At the PBE+D3(BJ) level, BiVSe4 (P-6m2) (+1% biaxial strain in the (0001) plane) shows a volume of 23 Å³/atom.

At the PBE+D3(BJ) level, MoWS4 (Pm, No. 6) (+1.2% isotropic strain within the (001) plane) shows a computed band gap of 0.0 eV. When unstrained MoWS4 (alloy, P63/mmc) is measured, the band gap is 1.4 eV (photoluminescence at ambient conditions).

At the PBE+D3(BJ) level, β-GaS (P63/mmc) shows a volume of 22 Å³/atom. Experiment gives it a volume of 21.57 Å³/atom (diffraction).

According to PBE+rVV10L, GaAlN2 (R3m) has a volume of 11 Å³/atom.

At the PBE level, Zr3Se4Te2 (C2/m, No. 12) (under an applied pressure of 1.5 GPa) (remark: doubtful) shows a density of states within about 0.2 eV of the Fermi level of 0.151 states/eV per atom.

At the PET-MAD-S 1.6 (machine-learned potential) level, ZnHgCdTe3 (P3m1, No. 156) (remark: without LO-TO splitting) shows a highest zone-center phonon frequency of 181 cm-1.

At the PBEsol level, VTiO4 (Pmn2_1, No. 31) shows a formation energy of -2.7 eV/atom.

At the PBE+D3 level, BiAsPI (P3m1, No. 156) shows a density of states within about 0.4 eV of the Fermi level of 0.393 states/eV per atom.

According to PBEsol, B4 magnesium oxide (in the unit cell of ZnO) has a bulk modulus of 124 GPa. As measured, unstrained MgO (Fm-3m) has a bulk modulus of 163 GPa (300 K, adiabatic).

According to LDA, wurtzite cadmium telluride (hexagonal wurtzite as starting point) has a shear modulus (Hill average) of 14.78 GPa, a Young's modulus (Hill average) of 40.05 GPa, an elastic constant C11 of 66.97 GPa, an elastic constant C12 of 38.43 GPa and an elastic constant C13 of 31.45 GPa. As measured, CdTe (F-43m) has a shear modulus of 14.2 GPa and a Young's modulus of 37.3 GPa.

According to LDA, ZnCd2MgTe4 (Cm, No. 8) (under uniaxial strain of +1% in the [001] direction, other dimensions fixed) has a hole mass (harmonic mean over directions) of 0.180 m_e.

At the PBE level, W2Co2CuAl3 (Pmmm) (at 8 GPa) shows a volume of 13 Å³/atom.

At the GW (G0W0 from PBE) level, marcasite-type FeSe2 (Pnnm) (+3% uniaxial strain along [001], other dimensions held) (remark: doubtful) shows a computed band gap of 0.5 eV. Experiment gives unstrained FeSe2 (orthorhombic, Pnnm) a band gap of 1.0 eV.

According to PBEsol, Al2PSb (R3m, No. 160) (-1.5% isotropic strain within the (10-10) plane) has a lattice constant c of 19.94 Å, a density of 3.553 g/cm³, a mean distance to the nearest neighbour of 2.431 Å, a shortest distance from Sb to its first shell of neighbours of 2.575 Å, a longest distance from Sb to its first shell of neighbours of 2.630 Å and a strain normal to the (10-10) plane of 1.073 %.

At the LDA level, Cd5S2Se2Te (I-4m2, No. 119) (+1.5% (100) biaxial strain, out-of-plane dimension fixed) shows a computed band gap of 0.2 eV.

At the PBE level, LaSi2NbO8 (I-4m2, No. 119) (+2.25% isotropic strain within the (001) plane) shows a computed smallest direct gap of 2.175 eV.